| Compound | Symmetry | System | Method | Remark | Result | measured |
|---|---|---|---|---|---|---|
| tetragonal TiGaAl | I4_1/amd | niobium incorporated on the titanium sublattice, 1 out of 8 | hybrid DFT (HSE06) | - | substitution energy 0.25 eV | - |
| (100) orthorhombic Au3CuIn surface | Pmmn | 8.3-Å-thick slab | DFT (PBEsol) | - | surface energy 0.97 J/m2 | - |
| (11-20) hexagonal CuSe2 surface | P6_3/mmc | 9.5-Å-thick slab | hybrid DFT (HSE06) | - | calculated band gap 0.00 eV | bulk CuSe2 (Pa-3): band gap 0 eV (a metal, no gap) |
| triclinic Sn5GeSi6N16 | P1 | - | DFT (r2SCAN) | doubtful | hole mass (harmonic mean over directions) 1.450 m_e | - |
| orthorhombic Ti6WIr5 | Cmmm | neutral iridium vacancy (site 3 of 3), cell size N_atoms = 36 | DFT (LDA) | - | density of states within about 0.4 eV of the Fermi level 0.773 states/eV per atom | - |
| hexagonal ZrIrSn | P-62c | aluminum incorporated on the tin sublattice, 1 out of 12 | DFT (r2SCAN) | - | density of states within about 0.4 eV of the Fermi level 0.346 states/eV per atom | - |
| K2CuPbN6O12 | Fmmm | neutral K vacancy, 44-atom cell, from the pure elements | DFT (r2SCAN) | - | formation energy 3.53 eV | - |
| monoclinic AgInSeO5 | C2/c | neutral indium vacancy, cell size N_atoms = 32 | DFT (r2SCAN) | - | mean outward shift of the defect site's first shell of neighbours -0.001 Å; largest shift of a host atom 0.608 Å | - |
| (110) monoclinic Li2CaBr4 surface | C2/m | 16.2-Å-thick slab | HISS | - | electron affinity 2.13 eV | - |
| RaPo | Fm-3m | - | hybrid DFT (HSE06) | - | calculated band gap 2.19 eV | - |
| orthorhombic Sc4Pt3Sn | Pmm2 | - | TM | - | density of states within about 0.4 eV of the Fermi level 0.677 states/eV per atom | - |
| tetragonal YPdAl5 | P4/mmm | neutral palladium-on-aluminum antisite (12-fold site), 28-atom cell, μi = μi(pure element) | hybrid DFT (HSE06) | doubtful: it includes the strain energy of another functional's geometry | formation energy -1.62 eV | - |
| orthorhombic Ba4Ag3Cu | Pmm2 | neutral carbon at an interstitial site, cell size N_atoms = 32 | DFT (r2SCAN) | - | density of states within about 0.4 eV of the Fermi level 0.689 states/eV per atom | - |
| cubic Y3Cu3Sb4 | I-43d | sulfur incorporated on the antimony sublattice, 1 out of 16 | DFT (r2SCAN) | doubtful | substitution energy -0.10 eV | - |
| Gd2ZrO5 | Cmcm | (001) surface, 16.3 Å film | DFT (PBEsol) | - | largest spin moment on one atom 6.835 μB | - |
| monoclinic MgZn3W4O16 | P2 | - | M08-HX | - | calculated widest gap near the Fermi level 7.734 eV; calculated gap between filled and empty levels 7.734 eV | - |